DFT results

With HSE, we obtain for Ag2AlBSe4 in #82 a calculated least direct gap of 2.45 eV.
With r²SCAN, we obtain for CuCd2GaTe4 in #82 (temperature: 300) a lattice thermal conductivity along c at 300 K by the Boltzmann equation in r2SCAN of 4.36 W/(m K).
With r²SCAN, we obtain for AgAl5Se8 (001) in #111 a surface energy of 0.26 J/m².
Calculations on Bi2MgTe4 in R-3m with vdW-DF3-opt2 yield a formation energy of -0.40 eV per atom.
Calculations on Cd2ZnTe3 in Cc (temperature: 900, bands: hse06, doping: 19) with Boltzmann transport at a constant relaxation time (r2SCAN's bands fitted to HSE06's, with spin-orbit coupling) yield a Seebeck coefficient with 10¹⁹ holes per cm³ at 900 K from the bands alone of 417 μV/K, a conductivity mass with 10¹⁹ holes per cm³ at 900 K of 0.58 mₑ, a complexity factor with 10¹⁹ holes per cm³ at 900 K of 1.8, a peak power factor with holes at 900 K for 10 fs of 29.8 μW/(cm K²), a peak power factor with holes at 900 K for 10 fs along the best axis of 31.4 μW/(cm K²) and a ratio of the best axis's peak power factor with holes at 900 K to the worst axis's at that doping of 1.1.
With r²SCAN, we obtain for rhodium monosilicide in #62 a shear modulus of 105 GPa and a Young's modulus of 270 GPa.
With HSE, we obtain for Mg3WO6 in #148 a calculated least direct gap of 4.99 eV, a density of 5.38 g/cm³ and an energy above competing phases of 25 meV/atom.
Calculations on Fe3Pd4 in #12 with r²SCAN yield a ratio of the second-greatest to the greatest of the three principal plasma energies of 0.90, a share of sunlight that a flat surface absorbs of 33 %, a transmittance of daylight through a film 10 nm thick of 21 %, a plasmonic quality −ε1/ε2 at 633 nm of 0.36, a reflectance at 633 nm of 63 % and a contrast of the reflectance between polarisations at 633 nm of 5 points.
With r²SCAN, we obtain for HfSe5 in Cmcm a net magnetic moment of 0.00 μB per atom.
With r2SCAN+rVV10, we obtain for Ga2BiSb (116) in #122 a surface energy of 0.65 J/m².
Calculations on KHgSbS3 in #15 with r²SCAN yield a lattice thermal conductivity in its best direction at 300 K by the Boltzmann equation in r2SCAN of 0.65 W/(m K).
With a photodiode's simulation (drift-diffusion, with HSE06's gap and AMSET on r2SCAN's bands), we obtain for Cs2Se5 in P212121 a photodiode bandwidth of 0.26 GHz, a bandwidth-efficiency product of 0.25 GHz, a saturation current density of 20.3 A/cm² and a quantum efficiency at 670 nm of 98 %.
With r2SCAN, with independent particles, we obtain for Ti2GaSi3 in #38 a film's extinction coefficient k at 365 nm of 2.75 and a film's refractive index n at 365 nm of 3.40.
With isotropic Eliashberg theory in r2SCAN, we obtain for Hf5C4O in #12 a superconducting temperature by isotropic Eliashberg theory in r2SCAN of 1.0 K.
Calculations on LiV(HAsO4)(AsO4) in #7 with r2SCAN+U yield a calculated band gap of 1.33 eV.
Calculations on Zn3SbI2Cl in Pm with HSE yield an assured complexity factor of the electrons in HSE06 of 1, an assured density-of-states mass of the electrons in HSE06 of 0.25 mₑ, a least vertical distance from the electrons' band to the next, near its edge, in HSE06, up to 5 eV of 0.44 eV and a mean mass of the heavier carrier in HSE06 of 0.335 mₑ.
With r²SCAN, we obtain for Th2Tl (211) in #140 a surface energy of 1.07 J/m².
Calculations on β-sodium aluminum dioxide with r2SCAN+rVV10 yield a net magnetic moment of 0.00 μB per atom.
With r²SCAN, we obtain for L12 NbRu3 (221) a work function of 4.35 eV.
With AMSET without the carriers' screening of phonons (r2SCAN's bands fitted to HSE06's, with spin-orbit coupling), we obtain for beta-dimagnesium silicide a share of polar phonons in the pure crystal's scattering of holes at 900 K of 86 %, a ratio of the best axis's peak power factor with holes at 900 K by AMSET to the worst axis's at that doping of 1.0, a peak power factor with holes at 900 K by AMSET along the best axis of 72.9 μW/(cm K²), a conductivity with 10¹⁹ holes per cm³ at 900 K by AMSET of 69 S/cm and a mobility with 10¹⁹ holes per cm³ at 900 K by AMSET of 32 cm²/(V s).
With r²SCAN, we obtain for Sr8Bi10O27 in R-3 a volume of 15.9 Å³ per atom.
Calculations on A-site-ordered spinel CuInCr4S8 with r²SCAN yield a bulk modulus of 92 GPa.
With HSE, we obtain for wurtzite lithium bromide a calculated least direct gap of 6.13 eV, a density of 2.86 g/cm³ and an energy above competing phases of -908 meV/atom. Measurements on LiBr (Fm-3m) find an optical gap of 7.2 eV (lowest absorption peak) and a density of 3464 kg/m³ (298 K).
Calculations on molybdenum oxide tribromide in #14 with r2SCAN+U+rVV10 yield a calculated least direct gap of 1.19 eV and a calculated band gap with spin-orbit coupling of 1.14 eV.
With ensemble Monte Carlo (on r2SCAN's valleys corrected by HSE06), we obtain for AgCuCdSnS4 in #82 (bands: hse06, direction: fastest, kelvin: 300, field: 47, length: 50) a maximum drift velocity of electrons of 1.73 10⁷ cm/s, a field at which electrons reach 90% of their maximum velocity of 18 kV/cm, a field at the electrons' peak velocity of 25 kV/cm, a fall of the electrons' velocity between the field of its maximum and twice that field of 24 %, a drift velocity of electrons at 47 kV/cm of 1.36 10⁷ cm/s and a mean energy of electrons at 47 kV/cm of 0.517 eV.
Calculations on MgHg2Se2S in #36 with HSE yield a calculated band gap of 1.28 eV.
Calculations on AgAlSnSe4 in #82 with r²SCAN yield a volume of 27.4 Å³ per atom.
Calculations on AgZn2InS4 in I-42m with an optimally tuned hybrid with spin-orbit coupling yield a calculated band gap of 2.59 eV. When Ag0.5In0.5ZnS2 (alloy) is measured, the optical gap is 1.95 eV (solid solution of ZnS and AgInS2).
Calculations on scandium monogermanide (101) in #63 with r²SCAN yield a surface energy of 1.09 J/m².
With r²SCAN, we obtain for YNiIn2 (170) in #63 (spin-paired calculation) a work function of 3.49 eV.
Calculations on LiBa2Al(CN2)4 in #19 with r2SCAN+rVV10 yield a shear modulus of 20 GPa and a Young's modulus of 53 GPa.
With r²SCAN, we obtain for Cr3AlC2 in #194 a formation energy of -0.06 eV per atom.